Simulation summary

plumbous oxide (I4/m, #87) / r²SCAN+rVV10 / calculated electronic band gap 1.61 eV; vs lab value: PbO (tetragonal alpha-PbO, P4/nmm): band gap = 1.9 eV (optical measurement)
CaNi2GaSi (I4mm, #107) / AM05 / formation enthalpy -0.55 eV atom⁻¹